With DFT-PBEsol, we obtain for CoO (R3m) (remark: doubtful: the cell's symmetry or starting geometry may have kept it from a lower structure) a net spin moment of 0.00 μB per atom. Calculations on Cs1 Mn2 P2 (I4/mmm) with DFT (r2SCAN) yield a net spin moment of 0.85 μB per atom. With DFT-PBEsol, we obtain for Co1 Mn1 P1 (Pnma) a net spin moment of 0.96 μB per atom. Experiment gives it a saturation moment per atom of 1 μB (approximate). With DFT (r2SCAN), we obtain for VSn3S7Se (P3m1) (-1% biaxial strain in the (0001) plane) a net spin moment of 0.09 μB per atom. Calculations on H2MnFeO4 (Pmc21) (at 6 GPa) with DFT (r2SCAN) yield a net spin moment of 0.12 μB per atom. Calculations on rutile FeF2 (P42/mnm) with DFT-PBE (remark: not the ground state) yield a net spin moment of 1.33 μB per atom. In the lab, FeF2 (amorphous) shows a saturation moment per atom of 1.3 μB (film, approximate; saturated at high field, below 21 K, magnetization). Calculations on Fe4 Mn1 Ni11 (Cm) (under biaxial strain of +2.4% in the (010) plane) with AM05 yield a net spin moment of 1.32 μB per atom. With optB86b-vdW, we obtain for Hf1 O6 Ru1 Sr2 (I4/m) a net spin moment of 0.20 μB per atom. With DFT-PBEsol, we obtain for Mn1 Sb2 Sr1 (I-4m2) (P = 8 GPa) a net spin moment of 0.00 μB per atom. With DFT (LDA), we obtain for Cr1 Ge3 La1 (P63/mmc) (under biaxial strain of -1.5% in the (10-10) plane) a net spin moment of 0.22 μB per atom. In the lab, unstrained Cr1 Ge3 La1 (hexagonal, P63/mmc) shows a saturation moment per atom of 0.25 μB. Calculations on a 2D form of VS2 (vanadium(IV) sulfide) (biaxial in-plane strain ε = +2%) with PBEsol+U yield a net spin moment of 0.33 μB per atom. Calculations on Fe1 Ni1 P1 (Pm) (under biaxial strain of +2% in the (010) plane) with DFT-PBEsol yield a net spin moment of 0.39 μB per atom. With LAK, we obtain for Cr1 N3 Ti1 W1 (P-3m1) a net spin moment of 0.38 μB per atom. With DFT (r2SCAN), we obtain for H2CoO2 (P-3m1) (-1% biaxial strain in the (0001) plane) a net spin moment of 0.60 μB per atom. Calculations on rock salt chromium(III) nitride with DFT (LDA) (remark: not the ground state) yield a net spin moment of 0.91 μB per atom. Calculations on a 2D form of Se1 Te1 V1 (biaxial in-plane strain ε = +0.5%) with DFT-PBE yield a net spin moment of 0.33 μB per atom.